Computed values

- trigonal MgZn5O6 (#164): r2SCAN meta-GGA (remark: without LO-TO splitting) highest Γ-point phonon frequency 618 cm-1
- trigonal Ta2TiSi2C5 (#156), biaxially strained by -3% in the (11-20) plane: PET-OMAD-S (machine-learned potential) (remark: without LO-TO splitting) highest Γ-point phonon frequency 830 cm-1
- tetragonal CaZnAsF (#129): HLE17 (remark: doubtful) hole conductivity effective mass (directional harmonic mean) 0.487 mₑ
- tetragonal SrIrRhB2 (#119): r2SCAN meta-GGA lowest q = 0 optical phonon frequency ν_opt (minus sign if imaginary) 96.39 cm-1
- monoclinic Zr2MoCN (#5): HSE06 hybrid DFT computed band gap Eg 0.00 eV
- NbMo2C (Cmcm): PET-MAD-S 1.6 (machine-learned potential) modulus of rigidity (Hill average) 98.75 GPa, polycrystalline Young's modulus (Hill) 258.9 GPa, νH 0.311, longitudinal acoustic velocity (polycrystalline average) 6.272 km s⁻¹, vt (polycrystal) 3.285 km s⁻¹, Debye temperature from elastic constants 459.8 K
- tetragonal GaB4P4Sb (#82): MS0 computed smallest valence-to-conduction band gap at the same k-point 2.148 eV
- cubic LiMgPtAs (#216): GGA-PBEsol density 8.268 g/cm³, mean nearest-neighbour (NN) spacing 2.698 Å, length of lattice vector a 6.232 Å, mean As-site bond distance (CN = 8) 2.698 Å
- rhombohedral In4BAs4Sb (#160): GGA-PBEsol (remark: without LO-TO splitting) highest Γ-point phonon frequency 592 cm-1
- orthorhombic titanium orthosilicate (TiSiO4) (#65), +1.5% [010]/[001] shear strain: HSE06 hybrid DFT computed smallest valence-to-conduction band gap at the same k-point 2.657 eV
- monoclinic zirconium trisulphide (ZrS3) (#11): rev-vdW-DF2 lowest q = 0 optical phonon frequency ν_opt (minus sign if imaginary) 77.51 cm-1
- trigonal NaLiTa2S4 (#164), -1.5% biaxial strain in (0001), no Poisson relaxation: r2SCAN meta-GGA computed smallest valence-to-conduction band gap at the same k-point 1.750 eV
- cubic Nb6RhPt (#200): PET-OMAD-S (machine-learned potential) bulk modulus 190 GPa
- tetragonal Ni8Sn (#139): HSE03 (remark: doubtful: it relaxed to a cell whose proportions differ from the given one's by over 8%) DOS near EF (about ±0.2 eV) 0.371 states/eV per atom, spin polarization P close to the Fermi level -28.32 %, largest atomic spin magnetic moment 0.825 μB
- monoclinic zirconium oxide (#14): rMS-RPBEl computed smallest valence-to-conduction band gap at the same k-point 4.016 eV [measured: smallest direct gap 5.3 eV (monoclinic, electron energy loss spectroscopy)]
- rhombohedral Cs2RbMg3H9 (#166): r2SCAN meta-GGA average ε∞ 3.292, directionally averaged long-wavelength refractive index 1.814, Δn (ne − no) 0.009